First-principles data

SiSe2 (I-42d), (110) surface, 6.0 Å film by DFT (PBE) => E_vac − E_CBM 4.3 eV
GeSi2 (Imma), (010) surface plane, 17.5 Å slab, dangling bonds saturated with H by HSE06@PBE => E_vac − E_CBM 3.5 eV
2H-aluminium phosphide, (10-10) surface plane, 10.0 Å thin film by DFT-LDA => E_vac − E_CBM 4.1 eV
NaCl, (110) film, about 8 Å thick, with K for the outermost Na by LAK => E_vac − E_CBM 0.9 eV
magnesium metatitanate, neutral O vacancy (VO) in a sheet, cell size N_atoms = 30 by r2SCAN+D3(BJ)-ATM (remark: doubtful) => E_vac − E_CBM 3.1 eV
Cd2Zn3Se4Te (Imm2), (100) surface plane, 4.2 Å thin film by DFT (PBE) => E_vac − E_CBM 3.6 eV
zuktamrurite (iron diphosphide), (010) surface plane, 14.0 Å thin film by LAK (remark: doubtful) => E_vac − E_CBM 5.1 eV
wurtzite cadmium(II) sulfide, (11-20) surface plane, 6.2 Å thin film by DFT (PBEsol) => E_vac − E_CBM 4.0 eV [experiment: CdS (P63mc): electron affinity 4.5 eV]
SrZnPF (P4/nmm), (100) surface plane, 8.1 Å thin film by DFT (PBE) => E_vac − E_CBM 2.6 eV
NaLaOSe (R3m), (11-20) surface, 8.0 Å film by DFT (PBE) => E_vac − E_CBM 2.3 eV
WMo2S3Se3 (Cm), 2D sheet, 1-layer slab by LAK (remark: doubtful) => E_vac − E_CBM 3.8 eV
wurtzite AlSb (P63mc), (11-20) surface, 8.8 Å film by DFT (PBE) => E_vac − E_CBM 3.8 eV [experiment: AlSb (zincblende, F-43m): electron affinity 3.6 eV (300 K)]
CdI2-type hafnium diselenide, 2D sheet, 1-layer slab by HSE06 hybrid DFT => E_vac − E_CBM 4.8 eV
LaLuN2 (P4/mmm), (110) surface plane, 12.4 Å thin film by HSE03 (remark: doubtful: the k-points may have missed a band edge, or a crossing of bands) => E_vac − E_CBM 2.6 eV
SnGe4Se2Te3 (Cm), (010) surface, 6.2 Å film by DFT (PBE) => E_vac − E_CBM 4.2 eV
Li3As (P6/mmm), (11-20) surface, 4.5 Å film by HSE06@PBE => E_vac − E_CBM 2.2 eV
phenacite-type germanium(IV) nitride, (0001) surface plane, 7.7 Å thin film by DFT (PBE) => E_vac − E_CBM 5.1 eV
germanium monosulfide, 2D sheet by DFT (PBEsol) => E_vac − E_CBM 3.4 eV
rock-salt KCl (Fm-3m), (110) surface, 11.3 Å film by DFT (PBE) => E_vac − E_CBM 1.5 eV [experiment: KCl (Fm-3m): electron affinity 0.4 eV]
GaAlP2 (P3m1), (11-20) surface, 5.7 Å film by SCAN => E_vac − E_CBM 4.6 eV
Ga2AlNP2 (Imm2), (100) surface, 3.6 Å film by DFT (PBE) => E_vac − E_CBM 4.1 eV
MgCdSe2 (Pmn21), (010) surface, 8.5 Å film by DFT (PBEsol) => E_vac − E_CBM 4.1 eV
Al2SiO5 (Cmcm), (001) surface plane, 9.1 Å thin film by DFT (PBEsol) => E_vac − E_CBM 2.9 eV
Al3BN4, sheet by PBE+D3(BJ) => E_vac − E_CBM 2.4 eV
ordered Sb2S1.5Te1.5, 2D sheet by DFT (PBE) => E_vac − E_CBM 4.7 eV
ordered W0.5Mo0.5O3 (Pm), 2D sheet, 2-layer slab by rev-vdW-DF2 (remark: doubtful) => E_vac − E_CBM 7.2 eV
Cu4TiS4 (I-42m), (001) surface plane, 5.2 Å thin film by WC => E_vac − E_CBM 4.3 eV
zincite (zinc(II) oxide), (10-10) surface plane, 5.7 Å thin film by optB88-vdW => E_vac − E_CBM 4.4 eV [experiment: electron affinity 4.6 eV ((10-10) face)]
SnGe2N4 (P21/m), (010) surface plane, 4.8 Å thin film by PBE+D3 => E_vac − E_CBM 5.9 eV
fluorite-type SrCl2 (Fm-3m), (110) surface, 7.3 Å film by HSE06@PBE => E_vac − E_CBM 1.4 eV
Cu2CdTiS4 (I-42m), (100) surface plane, 8.2 Å thin film by DFT (PBE) => E_vac − E_CBM 5.5 eV
silicon dioxide, slab model of the (001) surface, film thickness ~8 Å by r2SCAN meta-GGA => E_vac − E_CBM 4.1 eV